Computed values

Formula, Symmetry, experiment, Functional, Remark, Calculated band gap [eV]
ZnGeN2 (zinc germanium nitride), P3m1, "ZnGeN2 (Pna21): band gap 3.2 eV (powder, diffuse reflectance at room temperature)", r2SCAN, -, 0.00
HgZnAs2, P4_2/m, -, HSE06, -, 0.92
BaHfSnTe5, P2_1/m, -, r2SCAN, -, 0.51
CaMgTe2, P3m1, -, HSE06, -, 2.50
CdSiN2, I-42d, -, HSE06, -, 3.01
ZrV2O5, Cmcm, -, HSE06, -, 3.09
CaMg15Si8, F-43m, -, HSE06, -, 0.68
Mn9FeZnAl4B10, Amm2, -, PBEsol, -, 0.00
L12 trinickel silicide, -, "band gap 0 eV (metallic, no gap)", r2SCAN, -, 0.00
BeSiN2 (beryllium silicon nitride), P-4m2, -, r2SCAN, -, 4.04
V4Mo3O19, P2_1/m, -, HSE06, -, 3.07
Cu4O, P2/m, -, r2SCAN, -, 0.00
NdTcAsO, P4/nmm, -, HSE06, 4f levels left out, 0.00
BaCoO2, P3_121, -, r2SCAN+U, -, 1.91
CdBeO2, P21/c, -, r2SCAN, -, 0.30
Fe4Pt2CuGa, I4/mmm, -, r2SCAN, -, 0.00